Crystal & Space group & System & Theory & Remark & Theoretical band gap [eV] & experiment \\
\hline
monoclinic ordered Ge₀.₅Si₀.₅P & Cm, monoclinic & isolated sheet, 2 layers & PBE+D3(BJ) & - & 0.97 & - \\
hexagonal ordered Zr₀.₂₅Ti₀.₇₅(0001) surface & P6₃/mmc, hexagonal & 9.4 Å film & PBE & - & 0.00 & bulk Zr0.25Ti0.75 (alloy, α (hcp), P63/mmc): band gap = 0 eV (a metal, no gap) \\
HfMnGe & P-62m & (10-10) surface, 17.0 Å film & r2SCAN & - & 0.00 & - \\
D019 GaTi₃(0001) surface & P6₃/mmc, hexagonal & 20.7 Å film & LDA & - & 0.00 & - \\
Hg2AsI & R3m & - & AM05 & - & 0.00 & - \\
aluminum antimonide & - & (112̄0) surface slab, about 11 Å thick, with As for the outermost Sb & PBEsol & - & 1.23 & - \\
monoclinic OsSSb(001) surface & P2₁/c, monoclinic & 8.7 Å film & PBEsol & - & 0.00 & bulk OsSSb (P21/c): band gap = 1.2 eV (powder, 300 K, handbook value) \\
ferroelectric orthorhombic zirconium oxide(100) surface & - & 5.3 Å film & PBE0@PBE & - & 6.40 & bulk ZrO2 (phase not stated): band gap = 5.8 eV \\
Janus SSeSn & - & - & LDA & - & 0.59 & SSeSn (alloy, P-3m1): band gap = 1.59 eV (nanostructure, diffuse reflectance) \\
TiWRh2 & P4/mmm & (110) surface, 3.9 Å film & PBE & - & 0.00 & - \\
B1 barium monoxide & - & - & HSE06@PBE & - & 3.49 & band gap = 4.2 eV (single crystal) \\
monoclinic ordered Sc₀.₂₅Ga₀.₂₅Al₀.₅N & Pm, monoclinic & - & HSEsol & - & 4.48 & - \\
trigonal AlGaInP₃(112̄0) surface & P3m1, trigonal & 4.0 Å film & HSE06@PBE & - & 2.75 & - \\
Cs2NF & - & (100) film, about 7 Å thick (on the ordered crystal's own axes), with K for the outermost Cs & PBEsol & - & 0.00 & - \\
BiSbSe₂Te & - & isolated sheet & PBE0@PBE & - & 1.87 & - \\
tetragonal AlCdGaS₄ & I4̄, tetragonal & - & PBE & - & 2.53 & - \\
GeSi2N4 & P21/m & (010) surface, 7.4 Å film & PBE0@PBE & - & 3.11 & - \\
ordered InP₀.₅Sb₀.₅ & - & (112̄0) surface slab, about 8 Å thick (on the ordered crystal's own axes), with N for the outermost P & HSE03 & doubtful: the step to a band edge, which was taken from another method's bands, may not hold here & 0.00 & - \\
In2AlAs3 & P3m1 & (11-20) surface, 8.5 Å film & PBE & - & 1.08 & - \\
trigonal As₂Be₂Mg(112̄0) surface & P3̄m1, trigonal & 11.3 Å film & HSE06@PBE & - & 1.38 & - \\
2H-Si₀.₅Ge₀.₅(112̄0) surface & - & 11.9 Å film, hydrogen-capped & HSE06@PBE & - & 1.77 & Si0.5Ge0.5 (alloy, amorphous): optical gap = 1.45 eV (film, hydrogenated a-Si,Ge:H, about 50 at.% Ge, glow discharge, Tauc plot) \\
tetragonal Ca₂GeN₄Ti & I4̄, tetragonal & - & LDA & - & 2.82 & - \\
tetragonal ordered TiSn₀.₅Si₀.₅O₄ & I4̄m2, tetragonal & - & PBEsol & - & 2.24 & - \\
trigonal ordered In₀.₅Ga₀.₅S & P3m1, trigonal & isolated sheet, 2 layers & HSE06@PBE & - & 2.32 & - \\